Calculated properties

TiCo₂Al₅ (space group I4/mmm, No. 139) by DFT-r2SCAN → volume 13.5 Å³/atom
Sc₃S₄ (space group P6₃/m, No. 176) by DFT-r2SCAN → volume 23.5 Å³/atom
Sr₁₆MgCo₇Nb₈O₄₈ (space group R-3, No. 148) by r2SCAN+U → volume 11.9 Å³/atom
CaSmGa (space group Pnma, No. 62) by DFT-r2SCAN → volume 27.0 Å³/atom
BeCdSi₂P₄ (space group I-4, No. 82) by DFT-r2SCAN → volume 18.9 Å³/atom
Mg8Au6Al (space group Pm-3m) by DFT-r2SCAN → volume 18.4 Å³/atom
V₅₄B (space group P4/mmm, No. 123), non-spin-polarized by DFT-r2SCAN → volume 13.2 Å³/atom
SbAsO₄ (space group P2₁/m, No. 11) by r2SCAN+rVV10 → volume 14.6 Å³/atom; vs observed: volume = 14.65 Å³/atom (diffraction)
ScMoO₄ (space group Pbcn, No. 60) by DFT-r2SCAN → volume 11.5 Å³/atom
Ta₂NbTe₆ (space group C2/m, No. 12) by vdW-DF3-opt2 → volume 26.2 Å³/atom
Mg₂HgSe₃ (space group Cmc2₁, No. 36) by r2SCAN+rVV10 → volume 27.0 Å³/atom
HfZr₂Si₂ (space group P4/mbm, No. 127) by DFT-r2SCAN → volume 18.5 Å³/atom
Ge3SiTe4 (space group Pmn21) by r2SCAN+rVV10 → volume 26.2 Å³/atom
Mg₈Sn (space group I4/mmm, No. 139) by DFT-r2SCAN → volume 22.6 Å³/atom
Sr₂Sc₂O₅ (space group C2/m, No. 12) by DFT-r2SCAN → volume 14.0 Å³/atom
BaPd2Zn3 (space group Cmcm) by r2SCAN+rVV10 → volume 19.6 Å³/atom
ordered CdTe₀.₂S₀.₈ (space group I-4, No. 82) by DFT-HSE06 → volume 27.2 Å³/atom
Nb₃SeS₃ (space group P2₁/m, No. 11) by r2SCAN+rVV10 → volume 19.7 Å³/atom
SrCu₂As₂ (space group I4/mmm, No. 139) by DFT-r2SCAN → volume 19.0 Å³/atom
La₄C (space group Pm-3m, No. 221) by DFT-r2SCAN → volume 31.1 Å³/atom
Mg₈In₈OSe₁₆S₃ (space group P-3m1, No. 164) by HSE06+D3 → volume 23.2 Å³/atom
V4Al5 (space group Fmmm) by DFT-r2SCAN → volume 14.6 Å³/atom
Pt₃₂B (space group P-43m, No. 215), non-spin-polarized by DFT-r2SCAN → volume 15.2 Å³/atom
defect chalcopyrite HgGa₂Se₄ (space group I-4, No. 82) by r2SCAN+rVV10 → volume 25.5 Å³/atom
RbAuTe (space group Pmma) by r2SCANh → volume 37.1 Å³/atom; vs observed: volume = 36.20 Å³/atom (diffraction)
Zr₂NiGe (space group P2₁/m, No. 11) by DFT-r2SCAN → volume 17.9 Å³/atom
PaIr3 (space group Pm-3m) by DFT-r2SCAN → volume 16.8 Å³/atom; vs observed: volume = 16.57 Å³/atom (diffraction)
wakefieldite (YVO₄) by r2SCAN+U → volume 13.3 Å³/atom; vs observed: volume = 13.28 Å³/atom (diffraction)
Pt₃Ag₂ (space group R-3m, No. 166) by BEEF-vdW → volume 16.7 Å³/atom
CrNiB (space group Cmcm, No. 63), non-spin-polarized by DFT-r2SCAN → volume 9.0 Å³/atom
La₂Rh₄Zn₃ (space group Cmce, No. 64) by DFT-r2SCAN → volume 17.9 Å³/atom
Y₂BeO₄ (space group Pnma, No. 62) by DFT-HSE06 → volume 13.0 Å³/atom; vs observed: volume = 12.98 Å³/atom (diffraction)